Simulation summary

GGA-PBE gives TaVNb2Se10 (Pm) (remark: doubtful: it includes the strain energy of another functional's geometry) a mixing energy relative to TaNbSe5 and VNbSe5 in the P2/m structure of 0.687 meV/atom.
PBE+D3(BJ) gives a two-dimensional structure of LiOH (P4/nmm) (2-layer stack) a cleaving energy of 0.46 J m⁻².
MEAM (force field) predicts that Si5C3 (P-43m) has a volume per atom of 12.8 Å^3/atom.
GGA-PBE predicts that inverse perovskite BaLiF3 has a calculated maximum bandgap in the neighbourhood of the Fermi energy of 6.670 eV and a calculated energy gap between occupied and unoccupied states of 6.670 eV. In experiments on it, the optical gap is 10.08 eV (single crystal, VUV absorption edge).
r²SCAN predicts that AlInO3 (R3c) has a conduction-band effective mass of 0.32 m_e.
GGA-PBE gives a Cu(Mg) center in ZnCdMg2O4 (P4/mmm) (sublattice concentration 1/8) (remark: doubtful: the moment doesn't fit the electron count, so bands are partly filled on this k-mesh) a calculated maximum bandgap in the neighbourhood of the Fermi energy of 0.219 eV and a calculated energy gap between occupied and unoccupied states of 0.000 eV.
LAK gives a neutral V(O) center (site 2 of 4) in NASICON-type Ti4PbP6O24 (35 atoms per supercell, pure elements as reference) (remark: doubtful: it includes the strain energy of another functional's geometry) a defect formation enthalpy ΔHf of 4.79 eV.
optB88-vdW predicts that a two-dimensional structure of ordered In0.5Ga0.5Se (P63mc) (2-layer stack) (remark: doubtful) has an EA of 4.60 eV.
HSE06@PBE gives the AlInPSb(11-20) surface (R3m) (10.7 Å thick film) an EA of 3.94 eV.
PBE+D3(BJ) predicts that a two-dimensional structure of Sn3ZrSe8 (P-3m1) (1 layer thick) has an EA of 5.70 eV.
WC predicts that the ordered Hf0.5Ti0.5O2(100) surface (I-4m2) (7.8 Å thick film) has a calculated smallest direct gap of 3.277 eV.
GGA-PBE gives a neutral Se-on-Hg antisite (site 2 of 3) in Hg3Zn2SeTe4 (Cm) (30-atom cell, from the pure elements) (remark: doubtful: it includes the strain energy of another functional's geometry) a defect formation enthalpy ΔHf of 1.27 eV.
GGA-PBEsol gives a thin (10-10)-oriented layer of ZrN (about 8 Å thick, with phosphorus in place of the outermost nitrogen) a mean nearest-neighbour distance of 2.315 Å, a geometric thickness (center to center of the outermost atoms) of 8.424 Å and a minimum distance d_min from a substitution site to any atom in the rest of the slab of 2.606 Å.
LDA predicts that 4H-GaSe has a calculated maximum bandgap in the neighbourhood of the Fermi energy of 0.543 eV and a calculated energy gap between occupied and unoccupied states of 0.543 eV. Experiment gives GaSe (P63mc) a band gap of 2.3 eV (film, 3 layers, 77 K, scanning tunnelling spectroscopy).
GFN1-xTB (tight binding) predicts that a Sn(Ge) center in α-Ge (sublattice concentration 1/32) has a DOS near EF (about ±0.4 eV) of 0.060 states/eV per atom.
GGA-PBEsol predicts that Co2TiSnO6 (R3) has a DOS near EF (about ±0.4 eV) of 0.547 states/eV per atom, a DOS spin polarization near EF of -98.42 %, a maximum spin magnetic moment on a single atom of 2.512 μB and a mixing energy relative to CoTiO3 and CoSnO3 in the R-3 structure of 29.15 meV/atom.
GGA-PBEsol predicts that a neutral Si(Ge) center in SnGe2SiO8 (C2/m) (supercell of 36 atoms) has a mean radial displacement of the defect's first coordination shell (positive outward) of -0.075 Å and a largest atomic shift in the host crystal of 0.090 Å.
LDA predicts that the rock-salt InN(110) surface (Fm-3m) (8.2 Å thick film) has a DOS near EF (about ±0.2 eV) of 0.243 states/eV per atom.
GGA-PBEsol predicts that a neutral V(Sc) center (site 2 of 3) in BiSc3O6 (R3) (supercell of 40 atoms) has a mean radial displacement of the defect's first coordination shell (positive outward) of 0.214 Å and a largest atomic shift in the host crystal of 0.408 Å.
r²SCAN predicts that a thin (001)-oriented layer of Au (about 12 Å thick, with niobium in place of the outermost gold) has an E_vac − EF of 4.58 eV.
LDA predicts that a (110) film of Si2N2O (about 14 Å thick, with As for the outermost N) has an EA of 4.82 eV.
PET-OMat-S (machine-learned potential) gives RhNiAl2 (P4/mmm) a volume per atom of 12.8 Å^3/atom.
r²SCAN+rVV10 predicts that a two-dimensional structure of rhombohedral MoS2 (4-layer stack) (remark: doubtful) has an ionization potential of 5.25 eV. In the lab, MoS2 (2H monolayer, P63/mmc) shows an ionisation energy of 6.02 eV (monolayer, UPS).
GLLB-SC gives the hexagonal antiperovskite Ba3NBi(10-10) surface (6.7 Å thick film) a calculated E_gap of 1.96 eV.
GGA-PBEsol predicts that zircon-type VYO4 has a volume per atom of 13.1 Å^3/atom. Experiment gives it a volume of 13.28 Å³/atom (diffraction).
optB88-vdW gives a Cl(S) center in 2H-WS2 (+3% biaxial strain in the (0001) plane, 1/16 doping) (remark: doubtful: it includes the strain energy of another functional's geometry) a substitutional energy of 1.52 eV.
GGA-PBE gives the NiPtGeSi(010) surface (Pmc21) (6.0 Å thick film) an E_vac − EF of 4.66 eV.
GGA-PBE gives Pt4GeSi (C2/m) a cell parameter a of 7.379 Å, a lattice constant b of 3.971 Å, a lattice parameter c of 7.400 Å, a density ρ of 14.80 g/cc, a mean nearest-neighbour distance of 2.486 Å and a cell angle beta (conventional cell) of 114.3 deg.
GGA-PBEsol predicts that a Co(Si) center (site 3 of 5) in SnSi5 (P3m1) (sublattice concentration 1/20) (remark: doubtful) has a total magnetization of the cell of 0.332 μB and a maximum spin magnetic moment on a single atom of 0.266 μB.
GGA-PBEsol gives the CsCl-type AlCo(110) surface (10.0 Å thick film) a mean nearest-neighbour distance of 2.422 Å, a slab thickness d between the centres of the outermost atoms of 8.226 Å and a shortest interatomic distance of 2.380 Å.
GGA-PBE gives the ordered Ge0.5Si0.5O2(001) surface (P21/c) (7.0 Å thick film) a calculated E_gap of 2.99 eV.
LDA predicts that D022 Al3Ta (I4/mmm) has a calculated E_gap of 0.00 eV. Experimentally, it has a band gap of 0 eV (metallic, no gap).